Computed values

| formula | space group | case | theory | volume [Å³/atom] | experimental value |
|---|---|---|---|---|---|
| Sr2AuO2Br | R-3m | - | PBEsol | 22.7 | - |
| trigonal CsTiO$_6$Cl | P312, no. 149 | - | r2SCAN | 15.4 | - |
| monoclinic BiSbAlS$_4$Br | Cm, no. 8 | - | SevenNet-l3i5+D3(BJ) (machine-learned potential) | 22.8 | - |
| KCaAs | P4/nmm | - | BLYP | 34.8 | - |
| monoclinic MgPbSn$_4$Se$_3$S$_3$ | P2/m, no. 10 | - | MACE-MPA-0 (machine-learned potential) | 26.1 | - |
| rhombohedral GeC | R$\bar{3}$m, no. 166 | - | GFN1-xTB (tight binding) | 12.9 | - |
| tetragonal Ti$_2$Pt$_2$Ni$_2$InAl | P$\bar{4}$m2, no. 115 | pressurized to 3 GPa | r2SCAN | 14.4 | - |
| Nb3Mo2Co | P4/mmm | - | PBEsol | 15.5 | - |
| 2H-TaSe$_2$ | P6$_3$/mmc, no. 194 | - | LDA | 20.8 | volume = 21.58 Å³/atom (diffraction) |
| rhombohedral Ti$_3$C | R$\bar{3}$c, no. 167 | - | PBEsol+U | 14.9 | - |
| α-Ga$_2$O$_3$ | R$\bar{3}$c, no. 167 | (10$\bar{1}$0)-plane biaxial strain: -3.6% | GFN1-xTB (tight binding) | 10.1 | unstrained Ga2O3 (C2/m): volume = 10.44 Å³/atom (273 K, diffraction) |
| monoclinic Si$_3$GeC$_6$ | Cm, no. 8 | - | r2SCAN | 10.2 | - |